Calculated properties

crystal & symmetry & system & method & calculated E_gap [eV] & experimental value \\
\hline
Cd2CaRb2Te4 & No. 12 & on the lattice of Cs2CaCd2Te4 & PBEsol+D3 & 1.3 & - \\
SnAgPd2 & No. 225 & - & r²SCAN+rVV10 & 0.0 & - \\
AgCNS & No. 15 & - & DFT (PBEsol) & 2.2 & AgCNS (C2/c): band gap = 3.4 eV (powder, nanostructure, diffuse reflectance) \\
Zn2RuNb & No. 123 & - & hybrid DFT (HSE06) & 0.0 & - \\
Ag3CuS2 & R-3m & - & hybrid DFT (HSE06) & 2.6 & Ag3CuS2 (tetragonal, I41/amd): band gap = 1.05 eV (298 K, direct, approximate value) \\
B4P2AsSb & P-4m2 & - & hybrid DFT (HSE06) & 1.4 & - \\
AlInCuLiTe4 & No. 82 & - & hybrid DFT (HSE06) & 2.1 & - \\
Zn2Mg2STe2Se & No. 6 & on the lattice of Cd2Zn2STe2Se & hybrid DFT (HSE06) & 1.8 & - \\
Heusler GaCo2Fe & - & +2.4% biaxial strain in the (001) plane & r²SCAN+SOC & 0.0 & unstrained GaCo2Fe (Fm-3m): band gap = 0 eV (metallic, no gap) \\
SrRu2O6 & P-31m & +0.75% shear strain between [1-100] and [0001] & vdW-DF3-opt2 & 0.0 & unstrained SrRu2O6 (P-31m): band gap = 0.4 eV (single crystal, 10 K, Ru L3 RIXS) \\
IrTaSr & No. 129 & - & hybrid DFT (HSE06) & 0.0 & - \\
Cd3AsBr2Cl & No. 6 & - & sX-LDA & 1.3 & - \\
ordered Sc0.5Ga0.5N & No. 99 & - & DFT (PBEsol) & 0.3 & - \\
VCdCuO4 & No. 63 & - & hybrid DFT (HSE06) & 2.3 & - \\
AuAlS2 & P2/c & +2.25% uniaxial strain along [001] & hybrid DFT (HSE06) & 1.5 & - \\
NbAg2LiSeS3 & No. 8 & - & DFT (r2SCAN) & 1.6 & - \\
Bi3Al2Ga & No. 31 & - & DFT (r2SCAN) & 0.0 & - \\
Cu4CdCa & No. 216 & - & hybrid DFT (HSE06) & 0.0 & - \\
HgLaO6I & No. 149 & - & DFT (r2SCAN) & 2.2 & - \\
Hf4SiC2S & No. 187 & - & hybrid DFT (HSE06) & 0.0 & - \\
Al3PtLu2 & No. 166 & on the lattice of La2PtAl3 & hybrid DFT (HSE06) & 0.0 & - \\
L12 Pd3Sn & Pm-3m & +1% biaxial strain in the (110) plane & hybrid DFT (HSE06) & 0.0 & - \\
In2Cu2S3Te & No. 5 & +1.2% shear strain between [100] and [010] & hybrid DFT (HSE06) & 1.2 & - \\
Ca2PtAuP2 & P-6m2 & - & DFT (PBEsol) & 0.0 & - \\
CaMgTe2 & No. 123 & - & HISS & 1.1 & - \\
aluminum niobate & No. 216 & at 2 GPa & DD-r²SCANH & 9.3 & - \\
NaCl-type barium oxide & - & at 0.5 GPa & WC & 1.8 & BaO (rocksalt, Fm-3m) at ambient pressure: band gap = 4.0 eV \\
delta′-NbN & P63/mmc & +1.5% uniaxial strain along [1-100] & hybrid DFT (HSE06) & 0.0 & unstrained NbN (δ, cubic, Fm-3m): band gap = 0 eV (a metal, no gap) \\
Ru2HfB2 & No. 139 & at 4 GPa & hybrid DFT (HSE06) & 0.0 & - \\
ordered GaP0.875As0.125 & No. 156 & - & HSEsol & 1.8 & - \\
ZnRu2W & No. 225 & at 7.5 GPa & WC & 0.0 & - \\
Na2LiInBr2Cl4 & P1 & - & RS-DDH & 6.2 & - \\